Calculated properties

| Compound | Symmetry | System | observed | Method | Remark | Result |
|---|---|---|---|---|---|---|
| magnesium metasilicate ilmenite | - | substitutional selenium on the magnesium site (Se_Mg), 1 in 14 | undoped MgSiO3 (enstatite, Pbca): band gap = 8.8 eV (300 K, normal-incidence specular reflectance) | r²SCAN+rVV10 | - | theoretical widest gap near the Fermi level 2.823 eV; theoretical gap between filled and empty levels 2.823 eV |
| BeHg3Se2Te2 | Pmm2 | neutral vacant beryllium site (Va_Be), 32-atom cell | - | DFT-HSE06 | - | theoretical widest gap near the Fermi level 0.348 eV; theoretical gap between filled and empty levels 0.000 eV |
| wolframite-type indium vanadate | - | substitutional rhenium on the indium site (Re_In), 1 in 4 | - | sX-LDA | doubtful | theoretical widest gap near the Fermi level 0.983 eV |
| Ba3Cr2S6 | R-3c | Sr substituting for Ba, 1 in 12 | - | r²SCAN+rVV10 | not the ground state | theoretical widest gap near the Fermi level 1.174 eV; theoretical gap between filled and empty levels 1.174 eV |
| ordered YIn1.5Al1.5N4 | P-4 | - | - | DD-r²SCANH | - | theoretical widest gap near the Fermi level 2.622 eV; theoretical gap between filled and empty levels 2.622 eV |
| In5Ga3Se6S2 | P3m1 | - | - | r²SCAN-L | - | theoretical widest gap near the Fermi level 0.906 eV; theoretical gap between filled and empty levels 0.906 eV |
| beta-indium monoselenide | - | substitutional cadmium on the selenium site (Cd_Se), 1 in 16 | undoped InSe (P63/mmc): band gap = 1.34 eV (12 K, photoluminescence) | DFT (LDA) | doubtful | theoretical widest gap near the Fermi level 0.404 eV |
| Si4CGe3 | Pmm2 | neutral vacant germanium site (Va_Ge) (site 1 of 2), 32-atom cell | - | HISS | - | theoretical widest gap near the Fermi level 0.554 eV; theoretical gap between filled and empty levels 0.554 eV |
| gadolinium titanate pyrochlore | - | substitutional cerium on the gadolinium site (Ce_Gd), 1 in 8 | undoped Gd2Ti2O7 (cubic pyrochlore, Fd-3m): band gap = 3.5 eV | DFT-PBEsol | doubtful | theoretical widest gap near the Fermi level 2.701 eV; theoretical gap between filled and empty levels 0.046 eV |
| ordered Cd0.5Zn0.5S | F-43m | neutral vacant sulfur site (Va_S) (next to 4 Cd), 32-atom cell | - | DFT-HSE06 | - | theoretical widest gap near the Fermi level 2.416 eV; theoretical gap between filled and empty levels 2.416 eV |
| In2Ga2P3As | Pm | neutral Ga-on-P antisite (site 3 of 6), 32-atom cell | - | HISS | - | theoretical widest gap near the Fermi level 0.392 eV; theoretical gap between filled and empty levels 0.000 eV |
| lanthanum aluminum selenide LaAlSe3 | C2/m | substitutional arsenic on the selenium site (As_Se) (next to 2 Al), 1 in 18 | - | DSH | doubtful | theoretical widest gap near the Fermi level 1.307 eV |
| Mg2CdZnO4 | Pm | neutral O vacancy (site 6 of 8), 64-atom cell | - | RS-DDH | - | theoretical widest gap near the Fermi level 2.709 eV; theoretical gap between filled and empty levels 2.709 eV |
| barium hafnium sulfide | Cmcm | neutral hafnium interstitial (Hf_i), 30-atom cell | - | DFT-HSE06 | - | theoretical widest gap near the Fermi level 1.125 eV; theoretical gap between filled and empty levels 0.081 eV |
| RbZn4P3 | R-3m | - | - | HISS | - | theoretical widest gap near the Fermi level 1.422 eV; theoretical gap between filled and empty levels 1.422 eV |
| thallium tantalum fluoride TlTaF6 | Fm-3m | - | - | DSH | - | theoretical widest gap near the Fermi level 9.109 eV; theoretical gap between filled and empty levels 9.109 eV |
| BaZn2B2O6 | P-1 | substitutional silver on the zinc site (Ag_Zn), 1 in 6 | - | DFT-PBEsol | - | theoretical widest gap near the Fermi level 2.614 eV; theoretical gap between filled and empty levels 0.278 eV |
| LaTaN2O | Pmc21 | substitutional calcium on the lanthanum site (Ca_La) (8-fold site), 1 in 8 | undoped LaTaN2O (perovskite): optical gap = 2.0 eV (powder, from absorption onset wavelength, diffuse reflectance) | DD-PBE0 | - | theoretical widest gap near the Fermi level 1.371 eV; theoretical gap between filled and empty levels 0.000 eV; net spin moment of the cell 1 μB; largest spin moment on one atom 0.204 μB |
| rhodium tantalum oxide RhTaO4 | P2/c | neutral copper at an interstitial site (Cu_i), 48-atom cell | - | DFT-HSE06 | doubtful: the run may have ended in a false, metastable or unconverged electronic or spin state | theoretical widest gap near the Fermi level 2.051 eV; theoretical gap between filled and empty levels 0.000 eV |
| MgSnSi2O7 | C2 | substitutional germanium on the silicon site (Ge_Si), 1 in 6 | - | revTPSS | - | theoretical widest gap near the Fermi level 3.558 eV; theoretical gap between filled and empty levels 3.558 eV |
| In2GaBP4 | Pm | - | - | GW (G0W0@HSE06) | - | theoretical widest gap near the Fermi level 1.032 eV; theoretical gap between filled and empty levels 1.032 eV |
| ordered Cs1.5Rb0.5CdPb | Pm | - | - | r²SCAN50 | - | theoretical widest gap near the Fermi level 2.374 eV; theoretical gap between filled and empty levels 2.374 eV |
| silicon dioxide | I-42d | - | SiO2 (hexagonal, P3121): band gap = 8.9 eV (direct) | DFT-HSE06 | - | theoretical widest gap near the Fermi level 7.713 eV; theoretical gap between filled and empty levels 7.713 eV |
| cesium copper sulfide CsCuS | Cmcm | substitutional chlorine on the sulfur site (Cl_S), 1 in 12 | - | DFT-HSE06 | - | theoretical widest gap near the Fermi level 1.121 eV; theoretical gap between filled and empty levels 1.121 eV; net spin moment of the cell 1 μB; largest spin moment on one atom 0.120 μB |
| ordered AlAs0.5Sb0.5 | Pmm2 | substitutional silicon on the antimony site (Si_Sb) (site 1 of 2), 1 in 12 | - | DFT (LDA) | - | theoretical widest gap near the Fermi level 0.459 eV; theoretical gap between filled and empty levels 0.000 eV |
| gallium aluminum arsenide Ga2AlAs3 | C2 | substitutional silicon on the arsenic site (Si_As) (site 2 of 3), 1 in 24 | - | DFT-HSE06 | - | theoretical widest gap near the Fermi level 1.594 eV; theoretical gap between filled and empty levels 0.000 eV |
| BaZrAs2O8 | P-3 | Sb substituting for As, 1 in 6 | - | DFT-HSE06 | - | theoretical widest gap near the Fermi level 5.271 eV; theoretical gap between filled and empty levels 5.271 eV |
| Mg2Ac4Ni2O11N | P4/mmm | middle pair | - | CAM-B3LYP | - | theoretical widest gap near the Fermi level 2.570 eV; net spin moment of the cell 2 μB; largest spin moment on one atom 0.664 μB |
| Ruddlesden-Popper barium orthostannate | - | substitutional calcium on the tin site (Ca_Sn), 1 in 5 | - | DFT-HSE06 | - | theoretical widest gap near the Fermi level 3.166 eV; theoretical gap between filled and empty levels 0.973 eV; net spin moment of the cell 2 μB; largest spin moment on one atom 0.857 μB |
| Bi4Si3O12 | I-43d | Ni substituting for Bi, 1 in 8 | undoped Bi4Si3O12 (I-43d): optical gap = 4.35 eV (single crystal, transmission cut-off wavelength) | DFT-HSE06 | doubtful: the moment doesn't fit the electron count, so bands are partly filled on this k-mesh | theoretical widest gap near the Fermi level 4.616 eV; theoretical gap between filled and empty levels 0.000 eV; net spin moment of the cell 2.75 μB; largest spin moment on one atom 1.767 μB |
| monoclinic lithium barium phosphate | - | substitutional antimony on the phosphorus site (Sb_P), 1 in 6 | - | vdW-DF-cx | - | theoretical widest gap near the Fermi level 3.610 eV; theoretical gap between filled and empty levels 3.610 eV |
| ordered Cd0.375Hg0.625Te | Cm | - | - | SCAN0 | - | theoretical widest gap near the Fermi level 0.936 eV; theoretical gap between filled and empty levels 0.936 eV |